Sr2NiMoO6 (space group I4/m); PBE; calculated energy gap 1.3 eV [expt.: Sr2NiMoO6 (I4/m): band gap 2.1 eV (nanostructure, optical absorption)]
TlNO3 (space group Pnma); HSE06; calculated energy gap 4.1 eV
YHfO3F (space group Fd-3m); r2SCANh; calculated energy gap 5.7 eV
CsPdGaSe3 (space group Cmcm); r2SCAN; calculated energy gap 1.1 eV
KReO4 (space group I41/amd); DD-r2SCANH with spin-orbit coupling; calculated energy gap 8.2 eV
BaS (space group P63/mmc); HSEsol; calculated energy gap 3.0 eV [expt.: BaS (rock salt, Fm-3m): band gap 3.8 eV]
vacancy-ordered double perovskite Rb2PtCl6 (space group Fm-3m); r2SCAN; calculated energy gap 2.1 eV
Lu3BC3 (space group P4/mmm); HSE06; calculated energy gap 0.0 eV
LiBaVS4 (space group I222); PBE; calculated energy gap 1.3 eV
LiBa2AuP2 (space group P-6m2); HSE06; calculated energy gap 0.4 eV
hexagonal NbB2; PBE; calculated energy gap 0.0 eV [expt.: band gap 0 eV (AlB2 type, a metal, no gap)]
CsLu2O3(OH) (space group I4mm); G0W0 with spin-orbit coupling; calculated energy gap 4.8 eV
L10 CoPt; r2SCAN+rVV10; calculated energy gap 0.0 eV [expt.: CoPt (phase not stated): band gap 0 eV (metallic, no gap)]
Sc2ZrCl4 (space group P21/m); r2SCAN; calculated energy gap 0.3 eV
LiBaSeF (space group P4/nmm); HSE06; calculated energy gap 4.1 eV
Sr2LuNbO6 (space group I4mm); HSE06; calculated energy gap 4.5 eV
Cu2Zn2Al4Te9 (space group C2); HSE06; calculated energy gap 2.4 eV
perovskite NaSbO3 (space group Pnma); GW (G0W0 from HSE06); calculated energy gap 4.2 eV [expt.: NaSbO3 (ilmenite, R-3): band gap 3.6 eV]
ZnB2C8N8 (space group P-3m1); r2SCAN+rVV10; calculated energy gap 5.9 eV
CaThTe2 (space group R3m); HSEsol; calculated energy gap 0.1 eV
Sr2TaO3N (space group I4mm); r2SCANh; calculated energy gap 2.6 eV
HfGeCl8 (space group P-1); HSEsol; calculated energy gap 5.5 eV
HgNbO3 (space group R-3); r2SCAN+U; calculated energy gap 3.1 eV
Li4Cu2Te3 (space group I4/mmm); HSE06; calculated energy gap 2.4 eV